According to GGA-PBEsol, La3Y3P2As4 in C2, no. 5 has a density of states within about 0.4 eV of the Fermi level of 0.166 states/eV per atom.
At the AK13 level, C6H6AlIO2 in P-1 (at 1 GPa) (remark: doubtful) shows a mean electron effective mass of 5.66 electron masses.
At the r²SCAN level, FePbGe in Ima2, no. 46 (remark: doubtful: it includes the strain energy of another functional's geometry) shows a formation energy of 0.35 eV per atom.
According to r2SCAN+D3(BJ), ZrW2Se8 in P-3m1, no. 164 has a volume of 28.9 Å³ per atom.
According to PET-OMat-S (machine-learned potential), Cd6S5Se in P31m, no. 157 has a formation energy of -0.64 eV per atom.
According to r²SCAN, ZrCo4Al5 in P4/mmm has a density of 6.034 g/cm³, a mean distance to the nearest neighbour of 2.495 Å, a lattice constant a of 2.849 Å, a lattice constant c of 15.66 Å and a mean distance from the Zr site to its 12 nearest neighbours of 2.937 Å.
At the SevenNet-l3i5+D3(BJ) (machine-learned potential) level, InGaS3 in Cmc21, no. 36 (+1.2% biaxial strain in the (010) plane) shows an energy relative to the unstrained cell of 2.323 meV/atom and a mean in-plane stress, positive in tension of 1.381 GPa.
At the rev-vdW-DF2 level, SrPbZn2O2S2 in P3m1, no. 156 (+1.2% uniaxial strain along [11-20]) shows a theoretical smallest direct gap of 2.204 eV.
Experimentally, unstrained Pd (Fm-3m) has a volume of 14.75 Å³/atom (diffraction). At the LAK level, palladium (+1.5% biaxial strain in the (111) plane) shows a volume of 16.6 Å³ per atom.
Experiment gives unstrained YBO2Se (Cmc21) a band gap of 3.45 eV (optical). According to SCAN, YBO2Se in Cmc21, no. 36 (+1.2% uniaxial strain along [010]) has a theoretical band gap of 2.83 eV.
At the SOGGA level, Ta3Co7FeAl in P3m1, no. 156 shows a net magnetic moment of 0.23 μB per atom.
According to GGA-PBEsol, OsGaO4 in P21/c, no. 14 (-1% biaxial strain in the (100) plane) has a density of states within about 0.4 eV of the Fermi level of 0.554 states/eV per atom, an energy relative to the unstrained cell of 2.935 meV/atom and a mean in-plane stress, positive in tension of -4.239 GPa.